Calculated properties

| crystal | space group | case | method | remark | electron band mass [mₑ] | experimental value |
|---|---|---|---|---|---|---|
| C6H5FN2O2 | P21/c | - | rVV10 | doubtful | 3.08 | - |
| C28H30O2S2 | P-1 | at 1.5 GPa | r2SCAN+D3(BJ) | - | 1.36 | - |
| C₇H₄BrNS | P2₁ | 3 GPa | rVV10 | - | 1.53 | - |
| Sr₄ZnCdPb₄O₂S₁₂ | P4̄ | - | HSE12s | - | 0.24 | - |
| C₁₂H₁₂CrO₆ | R3 | 1 GPa | r2SCAN+D3(BJ) | doubtful: two programs disagree under rVV10 | 6.14 | - |
| AuInGeS₄ | I4̄ | - | r²SCAN | - | 0.20 | - |
| cubic CsPbBr₃ | - | uniaxially strained by +0.5% along [110] | SCAN | - | 0.22 | - |
| calcium magnesium zirconium oxide (CaMgZr₂O₆) | Pmn2₁ | - | r²SCAN | - | 1.18 | - |
| 1T-HfS₂ | P3̄m1 | uniaxially strained by -2% along [0001] | vdW-DF-C09 | - | 0.54 | - |
| Ba₅MgTe₅S | Cm | - | GGA-PBEsol | doubtful | 0.40 | - |
| ZnTe | F-43m | - | HSE | - | 0.11 | electron mass 0.13 m_e |
| bismuth molybdenum nitride (BiMoN₃) | Ama2 | uniaxially strained by -2% along [100] | GGA-PBEsol | - | 0.44 | - |